Calculated properties

strontium oxide (SrO2) [Immm] | HSE | V/N 15.3 Å^3/atom [lab value: SrO2 (I4/mmm): volume 13.76 Å³/atom (diffraction)]
ScAg5 intermetallic [P-62m] | r²SCAN | enthalpy of formation -0.11 eV/atom
cubic SrTiO3, +1.12% shear strain between [110] and [001] | GGA-PBEsol (remark: without LO-TO splitting) | ω_max(Γ) 538 1/cm [lab value: unstrained SrTiO3 (cubic perovskite, Pm-3m): highest zone-centre phonon 546 cm⁻¹ (earlier experimental reports)]
Sr3CdC4N8 [R-3m] | WC (remark: doubtful: it includes the strain energy of another functional's geometry) | enthalpy of mixing ΔH_mix from the R-3m end members CdCN2 and SrCN2 15.99 meV per atom
CuAlS2 [P63/mmc], -1.2% uniaxial strain along [11-20] | r²SCAN | V/N 18.4 Å^3/atom [lab value: unstrained CuAlS2 (I-42d): volume 18.38 Å³/atom (diffraction)]
Nb2Cu [I4/mcm] | AM05 | V/N 15.8 Å^3/atom
AlZn3 intermetallic [R-3m], -1.5% biaxial strain in the (0001) plane | r²SCAN (remark: without LO-TO splitting) | ω_max(Γ) 248 1/cm
Hf3Se4Te2 [P3m1] | DFT-LDA | enthalpy of formation -1.19 eV/atom
scandium indium aluminum nitride (Sc2InAlN4) [R3m] | optB88-vdW (remark: doubtful: it includes the strain energy of another functional's geometry) | enthalpy of formation -1.34 eV/atom
Pb5S2Se3 [R-3m] | TM (remark: doubtful: it includes the strain energy of another functional's geometry) | enthalpy of formation -0.57 eV/atom
MgSn4Se5 [R-3m] | GGA-PBEsol | lowest zone-centre optic mode frequency (negative when imaginary) 41.34 1/cm
Ra3SrCa2Se3Te3 [Cm] | N12 (remark: doubtful: it includes the strain energy of another functional's geometry) | enthalpy of formation -1.59 eV/atom
NbAl [Fd-3m], on the lattice of WAl | GGA-PBEsol | density of electronic states g(E) within roughly 0.2 eV on either side of the Fermi level 0.819 states/eV per atom | mean magnitude of the group velocity on the Fermi surface 3.920 10⁵ m/s
VRh intermetallic [P2/m] | HSE | enthalpy of formation -0.53 eV/atom
LiYAl4 [P-3m1] | r²SCAN | V/N 19.2 Å^3/atom
niobium titanium vanadium silicide (NbTiVSi6) [Fmm2] | HSE | V/N 13.7 Å^3/atom